1. O$_{2}$TlY [P6$_{3}$/mmc]: DFT-HSE06 calculated band gap 2.33 eV
2. Y2RhAl [Fm-3m]: DFT-PBEsol calculated band gap 0.00 eV
3. Br$_{3}$Li$_{5}$O [Immm]: PBE0 calculated band gap 6.50 eV
4. Ac$_{2}$Ba$_{5}$Nb$_{16}$O$_{40}$ [P2/m]: DFT-r2SCAN calculated band gap 0.00 eV
5. PbTeO4 [C2/c]: DFT-HSE06 calculated band gap 3.21 eV
6. Na11Hg2Cd2 [Cmm2]: DFT-r2SCAN calculated band gap 0.00 eV
7. BrHgO$_{3}$P [P2$_{1}$]: r²SCAN+rVV10 calculated band gap 2.67 eV
8. NaPSn [P6$_{3}$mc]: DFT-HSE06 calculated band gap 1.04 eV [experiment: band gap = 0.95 eV (powder, diffuse reflectance)]
9. B$_{2}$Pt$_{4}$Sn [I4/mcm]: DFT-r2SCAN calculated band gap 0.00 eV
10. Bi3O2S3 [I4/mmm]: DFT-HSE06 calculated band gap 0.84 eV
11. Li5Zn2P3 [P3m1]: DFT-r2SCAN calculated band gap 1.65 eV
12. Cl$_{6}$CrCs$_{2}$Sn [I4/mmm]: DFT-HSE06 calculated band gap 1.00 eV